Calculated properties

Task: estimate the PBE result for the (10-10) surface plane of nickeline (NiAs) (6.3 Å thin film).
Answer: WF 4.9 eV

Task: estimate the PET-OMat-S+D3(BJ) (machine-learned potential) result for MnBi2Te4 (space group R-3m).
Answer: V/N 31 Å^3/atom
Experiment gives it a volume of 31.69 Å³/atom (diffraction).

Q: What does rev-vdW-DF2 give for ordered W0.5Mo0.5 (space group Cmmm)?
A: The V/N is 16 Å^3/atom.

Task: estimate the HSE06@PBE result for InAl2GaP4 (space group Cm).
Answer: calculated electronic band gap 2.0 eV

Q: What does PBE+D3(BJ) give for a substitutional Sb atom in trigonal Te (1 out of 27)?
A: The a-axis length is 4.337 Å, the c lattice constant is 5.877 Å, the mean distance between the dopant and its 2 nearest neighbours is 2.926 Å and the volumetric strain based on volume per atom is -0.490 %.

Task: estimate the PET-OMAD-S (machine-learned potential) result for InAlNSb (space group P3m1).
Answer: incompressibility 68 GPa

Task: estimate the r²SCAN result for the (11-20) surface plane of Hf2ZrCN (space group R3m) (4.9 Å thin film).
Answer: WF 3.4 eV

Task: estimate the PBE result for a sheet of WMoS3Se (space group Cm) (2 layers).
Answer: calculated smallest valence-to-conduction band gap at the same k-point 1.359 eV

Q: What does PBE give for CaCdF4 (space group Pmmn)?
A: The a-axis length is 3.880 Å, the unit-cell edge length b is 5.495 Å and the c lattice constant is 7.782 Å.

Q: What does vdW-DF give for MnZn3 (space group P63/mmc)?
A: The magnetic moment is 0.8 μB/atom.

Q: What does SevenNet-l3i5 (machine-learned potential) give for a neutral Sc vacancy (site 1 of 4) in Sc7AlN8 (space group C2/m) (32-atom cell, from the pure elements)?
A: The defect formation enthalpy ΔH_f is 8.1 eV.

Task: estimate the HSE03 result for the (11-20) surface of GaAlNP (space group P3m1) (5.2 Å film).
Answer: ionization potential 5.7 eV